Calculated properties

Calculations on In2Ga2BAs5 (space group No. 8) with r2SCAN yield a cell volume per atom of 22.8 A^3/atom. Calculations on ordered Ga0.2Al0.8P0.4Sb0.5As0.1 (space group No. 5) with r2SCAN yield a cell volume per atom of 24.9 A^3/atom. With r2SCAN, we obtain for TlSe-type InGaSe2 (space group I4/mcm) (at 1 GPa) a cell volume per atom of 25.3 A^3/atom. Calculations on MgPb3S4 (space group No. 12) (+2% biaxial strain in the (001) plane) with HSE06 yield a cell volume per atom of 25.1 A^3/atom. With CHGNet 0.3.0+D3(BJ) (machine-learned potential), we obtain for C8H22N2O20 (space group P-1) (at 3 GPa) a cell volume per atom of 7.5 A^3/atom. When C8H22N2O20 (P-1) at ambient pressure is measured, the volume is 8.80 Å³/atom (100 K, diffraction). With PBEsol, we obtain for RhPt3Pd2 (space group No. 123) a cell volume per atom of 14.6 A^3/atom. With PET-OMat-S (machine-learned potential), we obtain for MgZn3SeTe3 (space group Amm2) a cell volume per atom of 29.3 A^3/atom. With PET-OMat-S (machine-learned potential), we obtain for BeMg2SeTe2 (space group No. 44) (+2.4% biaxial strain in the (010) plane) a cell volume per atom of 28.7 A^3/atom. Calculations on ordered Ba0.25Ca0.75O (space group No. 65) with SevenNet-0 (machine-learned potential) yield a cell volume per atom of 16.2 A^3/atom. With PBEsol, we obtain for TiMoN2 (space group No. 166) a cell volume per atom of 9.6 A^3/atom. Calculations on Sc2CI2 (space group No. 164) (-1.5% biaxial strain in the (0001) plane) with rev-vdW-DF2 yield a cell volume per atom of 22.4 A^3/atom. Calculations on MnNi6Mg (space group No. 187) with r2SCAN yield a cell volume per atom of 11.5 A^3/atom. Calculations on Co2NiPd (space group No. 11) with r2SCAN yield a cell volume per atom of 11.9 A^3/atom. With SevenNet-l3i5 (machine-learned potential), we obtain for ferroelectric LiTaO3 (space group R3c) a cell volume per atom of 10.9 A^3/atom. As measured, LiTaO3 (R3c) has a volume of 10.57 Å³/atom (293 K, diffraction). Calculations on Ir4ZnGa3 (space group No. 123) with SCAN yield a cell volume per atom of 13.3 A^3/atom. With PBEsol, we obtain for V2Pt3 (space group Immm) (-3% biaxial strain in the (100) plane) a cell volume per atom of 13.5 A^3/atom. Calculations on Ba2YNbO6 (BYNO) (space group No. 225) (+0.8% biaxial strain in the (001) plane) with PET-OMAD-S (machine-learned potential) yield a cell volume per atom of 15.1 A^3/atom. Experimentally, unstrained Ba2YNbO6 (Fm-3m) has a volume of 14.99 Å³/atom (diffraction). Calculations on FeIr2Ga (space group No. 225) (at 6 GPa) with LAK yield a cell volume per atom of 13.8 A^3/atom. Calculations on Sc3BiN (space group No. 221) with PBEsol yield a cell volume per atom of 17.6 A^3/atom. With HSE06, we obtain for ordered Cs2CaCl2I0.5Br1.5 (space group No. 38) a cell volume per atom of 39.5 A^3/atom. With r2SCAN, we obtain for Sc3Ti2N4 (space group No. 166) a cell volume per atom of 11.8 A^3/atom. With HSE06+D3, we obtain for C10H10Cl2CdN6O2 (space group No. 2) (-1.2% biaxial strain in the (001) plane) a cell volume per atom of 10.7 A^3/atom. With BEEF-vdW, we obtain for Ti4CrN5 (space group No. 166) a cell volume per atom of 9.5 A^3/atom. Calculations on La2Cu4GeSb3 (space group P-4m2) with PBEsol yield a cell volume per atom of 20.2 A^3/atom.